DFT results

Calculations on CsPO3 in C2221, orthorhombic with DFT (r2SCAN) yield a formation energy per atom of -2.43 eV atom⁻¹. As measured, CsPO3 (P21/c) has a formation enthalpy of -2.573 eV/atom (298.15 K, National Bureau of Standards evaluation). With r²SCAN+rVV10, we obtain for K2TiAt2I4 in P4/mnc a cell volume per atom of 39.3 Å³ per atom. With r²SCAN+rVV10, we obtain for GdWO3N in Cc a formation energy per atom of -2.56 eV atom⁻¹. Calculations on La3SmAl2 in Pmc21, orthorhombic with PBEsol with Hubbard-I f levels yield a theoretical Hubbard-I band gap, where it vanishes or is determined by a 4f level of 0.0 eV. With DFT (r2SCAN), we obtain for CoOsSbO6 in P42nm, tetragonal a maximum atomic magnetic moment μ_max of 2.57 Bohr magnetons, a net magnetization of 0.10 T, a magnitude of the spin polarisation of the Fermi-level density of states of 46 % and an energy advantage of parallel spin alignment over the best alternative arrangement of -77 meV per magnetic atom. Calculations on La2CoCrO6 in R-3, rhombohedral with DFT (r2SCAN) yield a maximum atomic magnetic moment μ_max of 2.34 Bohr magnetons, a net magnetization of 0.31 T and an energy advantage of parallel spin alignment over the best alternative arrangement of 25 meV per magnetic atom. With DFT (r2SCAN), we obtain for TaSiO4 in I41/amd, tetragonal a density ρ of 7.12 g/cm3, a decomposition energy (negative if stable) of 174 meV/atom and an atomisation energy per atom of 6.80 eV atom⁻¹. Calculations on KMo2F7 in Fm-3m, cubic with r²SCAN+U yield a cell volume per atom of 13.9 Å³ per atom. With r²SCAN0, we obtain for LiRaF3 in Pm-3m, cubic a total magnetic moment per atom of 0.00 μ_B/atom. Calculations on ThSi2 in P6/mmm with DFT (r2SCAN) yield a bulk modulus K of 114 GPa. Calculations on Sc2MgCu2 in P4/mbm, tetragonal with DFT (r2SCAN) yield a density ρ of 4.40 g/cm3, a decomposition energy (negative if stable) of -6 meV/atom, an atomisation energy per atom of 3.74 eV atom⁻¹ and a DOS at E_F of 1.01 per eV per atom. Calculations on FeO(OH) in P21/c, monoclinic with r²SCAN+U yield a density ρ of 4.53 g/cm3 and a decomposition energy (negative if stable) of 32 meV/atom. Experiment gives FeO(OH) (goethite, Pnma) a density of 4.37 g/cm³ (mineral specific gravity). Calculations on MnFeOF3 in P-1, triclinic with r²SCAN+U yield a formation energy per atom of -2.41 eV atom⁻¹. With DFT (r2SCAN), we obtain for TlPdF3 in Pm-3m a density ρ of 7.68 g/cm3, a decomposition energy (negative if stable) of -53 meV/atom and an atomisation energy per atom of 3.44 eV atom⁻¹. Experimentally, it has a density of 7.67 g/cm³ (perovskite, X-ray). With r²SCAN+U, we obtain for Ni7O8 in Cmmm, orthorhombic a density ρ of 6.28 g/cm3 and a decomposition energy (negative if stable) of 24 meV/atom. With hybrid DFT (HSE06), we obtain for Pd2OCl2 in I41/amd a formation energy per atom of -0.62 eV atom⁻¹. Calculations on NiOsAl2 in Fm-3m, cubic with DFT (r2SCAN) yield a cell volume per atom of 12.7 Å³ per atom. With DFT (PBE), we obtain for SmRh2Al3 in P6/mmm, hexagonal a cell volume per atom of 17.6 Å³ per atom. With r²SCANh, we obtain for CaGa4N4 in P-3m1, trigonal a theoretical band gap E_g of 2.33 eV. Calculations on GaMoO3 in R32, rhombohedral with r²SCAN+U yield a total magnetic moment per atom of 0.00 μ_B/atom. With hybrid DFT (HSE06), we obtain for K3NaF4 in Pm-3m, cubic a cell volume per atom of 18.0 Å³ per atom. Calculations on Zn2GaAlTe4 in I-42m with r²SCAN+rVV10 yield a density ρ of 4.90 g/cm3, a decomposition energy (negative if stable) of 202 meV/atom, an atomisation energy per atom of 2.81 eV atom⁻¹ and a DOS at E_F of 0.06 per eV per atom. Calculations on PdF4 in Cmce, orthorhombic (without spin polarization) with DFT (r2SCAN) yield a density ρ of 4.97 g/cm3, an atomisation energy per atom of 2.80 eV atom⁻¹ and a DOS at E_F of 0.47 per eV per atom. With DFT (r2SCAN), we obtain for Heusler Au2ZrIn a cell volume per atom of 19.4 Å³ per atom. As measured, Au2ZrIn (Fm-3m) has a volume of 19.05 Å³/atom (diffraction). Calculations on LiLu2NbO6 in Pmn21 with hybrid DFT (HSE06) yield a cell volume per atom of 12.8 Å³ per atom. Calculations on Mg2FeH4 in Cmcm, orthorhombic with hybrid DFT (HSE06) yield a theoretical band gap E_g of 1.89 eV. Calculations on TaCoGa8 in Pm-3m, cubic with DFT (r2SCAN) yield a density ρ of 7.12 g/cm3, an atomisation energy per atom of 3.66 eV atom⁻¹ and a DOS at E_F of 0.214 per eV per atom. Calculations on KGaO2 in P212121 with PBEsol, quasi-harmonic to first order yield an orientationally averaged linear TEC α at T = 300 K (GGA-PBEsol) of 17.3 ppm/°C, a PBEsol mean coefficient of linear thermal expansion (CLTE) between 300 and 1000 K of 18.8 ppm/°C and a thermodynamic Gruneisen parameter γ_th from PBEsol at T = 300 K of 1.36. Calculations on AgAl2Cl8 in C2/m, monoclinic with r²SCAN+rVV10 yield a theoretical lowest direct bandgap of 0.69 eV. With r²SCAN+rVV10, we obtain for PbNb(BF4)F6 in P1, triclinic a formation energy per atom of -3.12 eV atom⁻¹. With r²SCAN+rVV10, we obtain for Li2CrI4 in C2/m, monoclinic a density ρ of 4.61 g/cm3, a decomposition energy (negative if stable) of 8 meV/atom and an atomisation energy per atom of 2.85 eV atom⁻¹. Calculations on AgMnSeI in Cc, monoclinic with DFT (r2SCAN) yield a formation energy per atom of -0.55 eV atom⁻¹.